Calculated properties

We ran PET-OMAD-S (machine-learned potential) on monoclinic AgScCaSrTe4 in P2/m and found that its volume per atom is 29.3 A^3/atom.

We ran MACE-MPA-0 (machine-learned potential) on SrH2PbO2Br2 in Cm and found that its volume per atom is 20.4 A^3/atom.

When stishovite (SiO2) in P42/mnm is calculated with DFT (PBEsol), the volume per atom is 8.0 A^3/atom. As measured, SiO2 (P42/mnm) has a volume of 7.77 Å³/atom (diffraction).

When rhombohedral Zn3Mg2SSe4 in R3m is calculated with r2SCAN meta-GGA, the volume per atom is 23.4 A^3/atom.

We ran r2SCAN meta-GGA on SrMg4Ge3 in P4/mmm and found that its volume per atom is 22.5 A^3/atom.

When orthorhombic SrPb2BaO4 in Cmmm is calculated with HSE06 hybrid DFT, the volume per atom is 18.3 A^3/atom.

We ran EAM (force field) on monoclinic Pd5Pt2 in C2/m and found that its volume per atom is 14.6 A^3/atom.

We ran DFT-LDA on tetragonal K2ICl in P4/mmm and found that its volume per atom is 34.6 A^3/atom.

When NiIn2 in Fddd is calculated with r2SCAN+rVV10, the volume per atom is 18.0 A^3/atom.

We ran rev-vdW-DF2 on monoclinic Ti2TaHfSe8 in C2/m and found that its volume per atom is 22.4 A^3/atom.

When tetragonal Pt5TiMg4 in P4/mmm is calculated with DFT (PBEsol), the volume per atom is 15.3 A^3/atom.

When orthorhombic AgCu2Au9 in Cmmm is calculated with DFT (PBEsol), the volume per atom is 16.1 A^3/atom.

When Ta2PtPd4 in C2/m is calculated with r2SCAN+SOC, the volume per atom is 15.5 A^3/atom.

We ran SevenNet-0 (machine-learned potential) on trigonal AlZnNi4Zr2 in P-3m1 and found that its volume per atom is 14.8 A^3/atom.

When rhombohedral Ag6Te2Se6BrCl in R3m is calculated with DFT (PBEsol), the volume per atom is 27.1 A^3/atom.

When monoclinic Cd8SO4SeTe2 in Pm is calculated with DFT (PBEsol), the volume per atom is 22.0 A^3/atom.

We ran vdW-DF-C09 on hexagonal niobium disulfide in P-6m2 and found that its volume per atom is 18.5 A^3/atom.

When orthorhombic AuCuCa2 in Cmmm is calculated with DFT (PBEsol), the volume per atom is 22.1 A^3/atom.

We ran DFT (PBEsol) on triclinic RhLa2CaS5O in P1 and found that its volume per atom is 20.2 A^3/atom.

We ran EAM (force field) on FePtPd6Ni8 in Cmmm and found that its volume per atom is 12.8 A^3/atom.

We ran HSE06 hybrid DFT on tetragonal AlCd2AgO4 in I-42m and found that its volume per atom is 14.4 A^3/atom.

When tetragonal Sn2BaGe in I-42m is calculated with MACE-MPA-0 (machine-learned potential), the volume per atom is 30.1 A^3/atom.

When tetragonal disilicon carbide in I41/amd is calculated with Tersoff (force field), the volume per atom is 12.7 A^3/atom.

When monoclinic Al2In2BAs5 in Cm is calculated with PET-OMat-S+D3(BJ) (machine-learned potential), the volume per atom is 22.7 A^3/atom.